Computed values

HSE gives AlSbI4Br2 [No. 2] a calculated least direct gap of 2.76 eV and a calculated band gap with spin-orbit coupling of 2.47 eV. r2SCAN+rVV10 predicts that Ba4AsTe2Br [R-3m] has a shear modulus of 14 GPa and a Young's modulus of 36 GPa. r2SCAN+rVV10 gives Pd4Pt4Bi [No. 139] a bulk modulus of 208 GPa. r2SCAN+rVV10 predicts that Cu4HfTe4 [No. 121] (remark: another defect is cheaper) has an energy of the cheapest swap of two unlike atoms of 2.36 eV. r²SCAN gives SrLaMgTaO6 [No. 4] a bulk modulus of 149 GPa. r²SCAN gives KNbO2 [P-6m2] a shear modulus of 96 GPa and a Young's modulus of 238 GPa. r2SCAN+rVV10 gives Ag2PtS3 [C2/m] an energy of formation of -0.20 eV/atom. HSE predicts that Ac2MgHfTe6 [No. 14] has a calculated band gap of 0.33 eV. r²SCAN predicts that ordered Ba0.5Ca0.5H2 (100) [No. 11] has an ionization energy of 4.93 eV. r²SCAN gives Mo4GaSi7 [No. 6] an energy of formation of -0.40 eV/atom. the study of doping limits (r2SCAN, against HSE06's band edges) gives Pm2Y2O5Se [No. 164] a p-type doping limit above the valence-band top of 0.27 eV and a n-type doping limit below the conduction-band bottom of -0.43 eV. BEEF-vdW, on RPBE's structures predicts that Co2MnGe (110) [No. 225] (slab: large) has an adsorption energy of H by BEEF-vdW of -0.68 eV, an adsorption energy of N by BEEF-vdW of -0.72 eV and an adsorption energy of H less that of N by BEEF-vdW of 0.04 eV. r²SCAN gives beta-cristobalite-type GeO2 (310) [No. 122] a surface energy of 0.99 J/m2. r²SCAN gives ScNi4As2 [No. 65] an energy of formation of -0.42 eV/atom. HSE06 with spin-orbit coupling where it matters, at 300 K predicts that ZnBeTe2 [No. 33] (carriers: holes) has a density-of-states mass of the holes in HSE06 of 0.41 mₑ. r2SCAN+D4 gives SiS2 [No. 165] an energy of formation of -0.65 eV/atom. Measurements on SiS2 (Ibam) find a formation enthalpy of -250 kJ/mol (298 K, thermochemical tables). r²SCAN predicts that MgGaF5 (11-2) [No. 15] has an adsorption energy of CO by the try's functional of -0.48 eV. HSE gives Cu2Al2Se3S [C2] a calculated least direct gap of 2.46 eV, a calculated band gap with spin-orbit coupling of 2.44 eV, a density of 4.43 g/cm³ and an energy above competing phases of 5 meV/atom. r2SCANh predicts that Ag23PbHgO4(PO4)7 [No. 1] has an energy of formation of -1.12 eV/atom. a fit to the RPA's screening (on r2SCAN's bands) gives Zn3BeSe4 [No. 215] an inverse range of the screening of 1.24 Å⁻¹. HSE gives K5PS [No. 194] a calculated band gap of 0.99 eV. r²SCAN gives MgBeSc2O5 (201) [No. 55] a semilocal ionisation energy of 6.23 eV and a semilocal electron affinity of 1.59 eV. r2SCAN+rVV10 predicts that Hf4AgHg [No. 123] has a net moment of 0.00 μB/atom. GGA-PBEsol gives Hf5Ir3B (11-22) [No. 193] a work function of 4.00 eV. GGA-PBEsol predicts that Ti2GaAl4Ge [No. 12] has a density of 4.66 g/cm³, an energy above competing phases of -8 meV/atom and a states at Fermi level of 0.28 per eV per atom. r2SCAN+rVV10 gives Tl3BaCd2Cl3F6 [Cmcm] a volume of 20.1 Å³/atom. HSE gives Gd3Be2AlO8 [No. 14] a calculated band gap of 6.04 eV. r²SCAN gives InZr2N3 [No. 164] a density of 6.50 g/cm³ and a cohesive energy of 5.96 eV/atom. r²SCAN predicts that Cr2Si (321) [No. 140] has a work function of 4.12 eV. the study of doping limits (r2SCAN, against HSE06's band edges) predicts that CsGaTeSe [No. 15] has a p-type doping limit above the valence-band top of -0.03 eV, a n-type doping limit below the conduction-band bottom of 0.29 eV and a higher doping limit of 0.29 eV. r²SCAN gives Sr3NTe (211) [No. 221] a surface energy of 0.23 J/m2. r²SCAN predicts that BiCuCl4 [No. 14] has an energy of formation of -0.94 eV/atom.